wurtzite GaN with Li on 8.33% of the cation sites and Ta on 8.33% of the cation sites, stress-free, one quasi-random Ga40Li4Ta4N48 cell
functional: r2SCAN+rVV10
remark: not checked against measurements
lattice constant a: 3.218 Å
lattice constant c: 5.167 Å

polar orthorhombic (Pca21) Hf0.5Zr0.5O2 with Sr on 3.12% of the cation sites and compensating vacancies on 1.56% of the O sites, (111) thin film under -3% biaxial strain, one quasirandom Zr16Hf15SrO63 supercell
functional: DFT-r2SCAN
remark: not checked against measurements
lattice constant a: 5.208 Å
lattice constant b: 5.009 Å
lattice constant c: 5.056 Å

wurtzite-structure AlN containing 8.33 at.% magnesium and 8.33 at.% titanium relative to total cations, fully relaxed, single Al40Mg4Ti4N48 SQS
functional: DFT-PBEsol
remark: not checked against measurements
lattice constant a: 3.156 Å
lattice constant c: 4.984 Å

a (001) superlattice of rock-salt SrO and BaO, 3 and 1 cation planes in turn, stress-free, space group P4/mmm, pseudocubic axes a ≤ b
functional: DFT (LDA)
remark: not checked against measurements
lattice constant a: 5.178 Å
lattice constant b: 5.178 Å
lattice constant c: 5.172 Å
volume per formula unit: 34.67 Å³

polar orthorhombic (Pca21) Hf0.5Zr0.5O2 with Y on 12.5% of the cation sites and compensating vacancies on 3.12% of the O sites, (111) thin film under +2% biaxial strain, one quasirandom Hf14Zr14Y4O62 supercell
functional: r2SCAN+rVV10
remark: not checked against measurements; the polar phase is strongly distorted
lattice constant a: 5.278 Å
lattice constant b: 5.124 Å
lattice constant c: 5.151 Å

zinc blende GaN with Lu on 8.33% of the cation sites, stress-free, one quasi-random Ga44Lu4N48 cell
functional: r2SCAN+rVV10
remark: not checked against measurements
lattice constant a: 4.540 Å

polar orthorhombic (Pca21) Hf0.5Zr0.5O2 with Ba on 3.12% of the cation sites and compensating vacancies on 1.56% of the O sites, (111) thin film under -3% biaxial strain, one quasirandom Zr16Hf15BaO63 supercell
functional: r2SCAN+rVV10
remark: not checked against measurements
lattice constant a: 5.202 Å
lattice constant b: 4.991 Å
lattice constant c: 5.034 Å

rs-Al0.67Sc0.33N doped with 4.17 cation% Ca and 4.17 anion% O, fully relaxed, single Al30Sc16Ca2N46O2 SQS
functional: DFT-PBEsol
remark: not checked against measurements
lattice constant a: 4.247 Å

wurtzite AlN with Mg on 8.33% of the cation sites and O on 8.33% of the anion sites, fully relaxed, single Al44Mg4N44O4 SQS
functional: r2SCAN+rVV10
remark: not checked against measurements
lattice constant a: 3.119 Å
lattice constant c: 4.981 Å

planar-constrained hexagonal h-Al0.67Sc0.33N with 8.33% of the cations replaced by B, fully relaxed, single Al28Sc16B4N48 SQS
functional: DFT (LDA)
remark: not checked against measurements
lattice constant a: 3.343 Å
lattice constant c: 4.338 Å

cubic Al2Pt in #225, structure prototype: CaF2
functional: DFT-PBEsol
lattice constant a: 5.896 Å
measured: a = 5.92 Å (cF12)

nonpolar layered hexagonal GaN with its layers held flat and beryllium substituting for 8.33% of the cations and oxygen for 8.33% of the anions, fully relaxed, single Ga44Be4N44O4 SQS
functional: DFT (LDA)
remark: not checked against measurements
lattice constant a: 3.235 Å
lattice constant c: 4.706 Å

wurtzite AlN with In on 12.5% of the cation sites and Y on 12.5% of the cation sites, stress-free, one quasi-random Al36In6Y6N48 cell
functional: DFT-r2SCAN
remark: not checked against measurements
lattice constant a: 3.248 Å
lattice constant c: 5.155 Å

polar orthorhombic (Pca21) Hf0.5Zr0.5O2 with Mg on 3.12% of the cation sites and W on 3.12% of the cation sites, fully relaxed, single Hf15Zr15MgWO64 SQS
functional: DFT-r2SCAN
remark: not checked against measurements
lattice constant a: 5.264 Å
lattice constant b: 5.042 Å
lattice constant c: 5.073 Å

wurtzite-structure GaN containing 8.33 at.% magnesium and 8.33 at.% tin relative to total cations, fully relaxed, single Ga40Mg4Sn4N48 SQS
functional: DFT-HSE06
remark: not checked against measurements
lattice constant a: 3.225 Å
lattice constant c: 5.223 Å

Pca2₁ Hf0.75Zr0.25O2, fully relaxed, single Hf24Zr8O64 SQS
functional: DFT-PBEsol
lattice constant a: 5.235 Å
lattice constant b: 5.026 Å
lattice constant c: 5.049 Å

layered hexagonal GaN, held flat, in-plane cell vectors of the wurtzite phase's (0001) plane scaled by -1% biaxial strain
functional: r2SCAN+rVV10
remark: not checked against measurements
lattice constant a: 3.145 Å
lattice constant c: 5.167 Å

hexagonal AgIn3Zr5 in #193
functional: DFT-r2SCAN
lattice constant a: 8.760 Å
lattice constant c: 5.950 Å

In-doped rocksalt Al0.83Sc0.17N with 4.17% of the cation sites substituted, fully relaxed, single Al38Sc8In2N48 SQS
functional: DFT-PBEsol
remark: not checked against measurements
lattice constant a: 4.163 Å

cubic InLi2Pt in #216
functional: DFT-PBEsol
lattice constant a: 6.293 Å

wurtzite Zn0.67Mg0.33O:La with 8.33% cation-site substitution and 4.17% of cation sites vacant for charge compensation, fully relaxed, single Zn26Mg16La4O48 SQS
functional: r2SCAN+rVV10
remark: not checked against measurements
lattice constant a: 3.274 Å
lattice constant c: 5.216 Å

SrTiO3 (perovskite, 4 f.u. cell, 1 La in place of Sr, 1 Al in place of Ti), lowest arrangement found, (001) film clamped to the lattice of SrMoO3, space group P1, pseudocubic axes a ≤ b
functional: r2SCAN+rVV10
remark: not checked against measurements; for one orientation of the dopants
lattice constant a: 3.961 Å
lattice constant b: 3.961 Å
lattice constant c: 3.804 Å
volume per formula unit: 59.68 Å³
mean bond angle at the anions that join octahedra: 169.5 degrees

polar orthorhombic (Pca21) HfO2 with Yb on 6.25% of the cation sites and compensating vacancies on 1.56% of the O sites, fully relaxed, single Hf30Yb2O63 SQS
functional: DFT (LDA)
remark: not checked against measurements
lattice constant a: 5.190 Å
lattice constant b: 4.989 Å
lattice constant c: 5.022 Å

perovskite-phase LaScO3, biaxially strained (111) film, ε = -2%, space group P21/c, pseudo-cubic frame with a ≤ b ≤ c
functional: r2SCAN+rVV10
remark: not checked against measurements
lattice constant a: 3.990 Å
lattice constant b: 4.026 Å
lattice constant c: 4.026 Å
volume per formula unit: 64.60 Å³
mean bond angle at the anions that join octahedra: 148.9 degrees
largest deviation of a cell angle from 90°: 1.8 degrees

Ca+Ta co-substituted rocksalt GaN (cation-site fractions: 8.33% Ca, 4.17% Ta), fully relaxed, single Ga42Ca4Ta2N48 SQS
functional: DFT-PBEsol
remark: not checked against measurements
lattice constant a: 4.297 Å

wurtzite-structure AlN containing 8.33 at.% zinc and 8.33 at.% titanium relative to total cations, fully relaxed, single Al40Zn4Ti4N48 SQS
functional: DFT-r2SCAN
remark: not checked against measurements
lattice constant a: 3.141 Å
lattice constant c: 4.996 Å

rutile TiO2 supercell (8 formula units) with 2 In and 1 W substituting for Ti atoms, minimum-energy arrangement among those tried, cell and ions relaxed to zero stress, Imm2, a ≤ b along the undistorted rutile axes
functional: DFT-PBEsol
remark: not checked against measurements
lattice constant a: 4.719 Å
lattice constant b: 4.719 Å
lattice constant c: 3.044 Å
volume per formula unit: 33.87 Å³
largest deviation of a cell angle from 90°: 2.4 degrees

B11 AuTi in #129
functional: RPBE
lattice constant a: 3.376 Å
lattice constant c: 6.175 Å
measured: a = 3.335, c = 6.028 Å

wurtzite ZnO with Li on 4.17% of the cation sites and Ga on 4.17% of the cation sites, stress-free, one quasi-random Zn44Li2Ga2O48 cell
functional: r2SCAN+rVV10
remark: not checked against measurements
lattice constant a: 3.220 Å
lattice constant c: 5.181 Å

wurtzite Al0.67Sc0.33N with La on 16.7% of the cation sites, (0001) film at +1% biaxial strain, one quasi-random Al24Sc16La8N48 cell
functional: DFT-r2SCAN
remark: not checked against measurements
lattice constant a: 3.457 Å
lattice constant c: 5.115 Å

wurtzite AlN alloyed with Er at 41.7% of the cation sites, fully relaxed, single Al28Er20N48 SQS
functional: r2SCAN+rVV10
remark: not checked against measurements
lattice constant a: 3.395 Å
lattice constant c: 5.189 Å

rock-salt SbY in #225
functional: DFT-r2SCAN
remark: without dispersion, so weakly bound layers or chains may lie too far apart
lattice constant a: 6.209 Å
measured: a = 6.165 Å (diffraction)